HSE06+D3(BJ) predicts that laitakarite (Bi4Se3) (space group R-3m) (+2.4% uniaxial strain along [0001]) has a strain energy of 1.888 meV/atom and a uniaxial stress (tension positive) of 0.851 GPa.

LDA+U predicts that Cs2Li4O6Re (space group #164) (fixed Cs2Li4UO6 cell) has a near-Fermi-level density of states (DOS, window half-width ≈ 0.4 eV) of 0.402 states/eV per atom, a spin polarisation in the vicinity of the Fermi level of 36.23 % and a largest on-site spin moment of 0.380 μ_B.

DFT-PBEsol predicts that TiVB6 (space group Cm) has a B0 of 258 GPa.

DFT (r2SCAN) gives PtRhW6 (space group #123) a V/N of 16 A^3/atom.

DFT (r2SCAN) predicts that Mo4Nb2Ti3 (space group #164) has a B0 of 183 GPa.

DFT (LDA) predicts that CoCr4Rh (space group #216) (remark: doubtful: it includes the strain energy of another functional's geometry) has a formation energy per atom of 0.1 eV per atom.

hybrid DFT (HSE06) gives Ge4SeTe3 (space group Pm) (at 2 GPa) a length of lattice vector a of 4.218 Å, a cell parameter along the b axis of 8.151 Å, a c-axis length of 5.887 Å, a crystallographic density Dx of 6.179 g/cc, a mean distance to the closest neighbouring atom of 2.701 Å and a shortest center-to-vertex distance in the Ge coordination polyhedron of 2.593 Å.

SOGGA predicts that FeCo5Ga6 (space group Immm) (remark: doubtful: it includes the strain energy of another functional's geometry) has a formation energy per atom of -0.4 eV per atom.

DFT-PBEsol predicts that NiAs-type aluminum arsenide has a near-Fermi-level density of states (DOS, window half-width ≈ 0.2 eV) of 0.215 states/eV per atom, an average electron speed at the Fermi level of 6.396 10⁵ m/s, a G_VRH of 37.80 GPa, a VRH Young's modulus of 99.56 GPa, an elastic constant C11 of 142.9 GPa and an elastic constant C12 of 60.90 GPa. As measured, AlAs (F-43m) has a shear modulus of 42.4 GPa and a Young's modulus of 116 GPa.

PBEsol+DMFT gives MnBeZn2S4 (space group I-42m) (on the lattice of MgBeZn2S4) a maximum PM-phase persistent d-shell moment of 4.789 μ_B and a max. d-shell μ_inst of 4.811 μ_B.

DFT-PBEsol predicts that Ba2TiSnO6 (space group P4/mmm) (on the lattice of Ba2ZrSnO6) has a B0 of 112 GPa.

SevenNet-0 (machine-learned potential) gives GaIrTe8V3 (space group #160) a B0 of 43 GPa.

DFT-PBEsol predicts that C5Mo2Ta2Zr (space group #12) has a formation energy per atom of -0.5 eV per atom.

MN15 predicts that SiTe (space group Cm) has a calculated VBM–CBM gap of 2.0 eV. When SiTe (amorphous) is measured, the optical gap is 1.24 eV (mobility edge to mobility edge transition, pump-probe reflectivity).

MACE-MPA-0 (machine-learned potential) predicts that NiSc3 (space group #63) (remark: without LO-TO splitting) has a top zone-centre optical mode of 196 cm^-1.

MACE-MPA-0 (machine-learned potential) gives EuPd2Si2 (space group P4/nmm) (remark: without LO-TO splitting) a top zone-centre optical mode of 293 cm^-1. In the lab, EuPd2Si2 (tetragonal ThCr2Si2-type, I4/mmm) shows a highest zone-centre phonon of 339 cm⁻¹ (single crystal, 300 K, Raman scattering).

PBE0 gives HfS6Ti2 (space group #162) a calculated VBM–CBM gap of 1.7 eV.

TPSS predicts that HfSnTe6Zr (space group #156) (remark: doubtful: it includes the strain energy of another functional's geometry) has a formation energy per atom of -0.6 eV per atom.

SCAN gives half-Heusler GeNiTi (+1.6% axial strain in the [111] direction) a conduction-band effective mass of 0.87 mₑ.

DFT-PBEsol gives Pb7S3Se3Te (space group R3m) (+2% biaxial strain in the (0001) plane, other dimensions held) a calculated VBM–CBM gap of 0.3 eV.

DFT (LDA) gives P3SSc4 (space group #65) (biaxially strained by +1.6% in the (100) plane) a calculated VBM–CBM gap of 0.0 eV.

MS0 gives InNi9Sn2 (space group #123) (remark: doubtful: it includes the strain energy of another functional's geometry) a formation energy per atom of -0.1 eV per atom.

hybrid DFT (HSE06) predicts that ordered NbW0.5Mo0.5 (space group #123) has a near-Fermi-level density of states (DOS, window half-width ≈ 0.2 eV) of 0.513 states/eV per atom and an average electron speed at the Fermi level of 8.526 10⁵ m/s.

HSE06+D3 predicts that C16H4F6P2O2 (space group #2) has a calculated VBM–CBM gap of 2.2 eV.

WC predicts that ordered Al2S2Se0.5Te0.5 (space group #12) (fixed Ga4S4SeTe cell) has a near-Fermi-level density of states (DOS, window half-width ≈ 0.2 eV) of 0.205 states/eV per atom.

hybrid DFT (HSE06) predicts that Pt2Zn4GaSi (space group P-6) (remark: doubtful: it includes the strain energy of another functional's geometry) has a formation energy per atom of -0.5 eV per atom.

HSE06+D3(BJ) gives FeMnSe2 (space group #115) (-1.5% axial strain in the [001] direction) a near-Fermi-level density of states (DOS, window half-width ≈ 0.2 eV) of 0.238 states/eV per atom, a spin polarisation in the vicinity of the Fermi level of 83.63 % and a largest on-site spin moment of 3.972 μ_B.

DFT-PBEsol gives NiRhTa4 (space group #97) (fixed Ta4RhSn cell) an elastic constant C33 of 260.6 GPa, an elastic constant C44 of 58.69 GPa, a Poisson's ratio νH in the Hill approximation of 0.333, a speed of sound (longitudinal, polycrystalline) of 3.957 km s⁻¹, an aggregate shear-wave velocity VS of 1.982 km s⁻¹ and an elastic-constant Debye temperature TD of 253.2 K.

SevenNet-0 (machine-learned potential) gives AsMnNaO4 (space group #82) a B0 of 35 GPa.

CAM-B3LYP predicts that C3H3N7O3 (space group #2) (biaxially strained by +1.6% in the (100) plane) has a calculated lowest direct bandgap of 7.538 eV.

DFT-PBEsol gives Cu2S5Sr2U (space group #12) (+3% axial strain along [001] at fixed cross-section) a largest on-site spin moment of 1.749 μ_B, a strain energy of 5.994 meV/atom and a uniaxial stress (tension positive) of 3.020 GPa.

DFT (LDA) gives h-boron nitride (space group #194) (biaxially strained by -1.5% in the (0001) plane) a V/N of 8 A^3/atom. Measurements on unstrained BN (P63/mmc) find a volume of 9.04 Å³/atom (diffraction).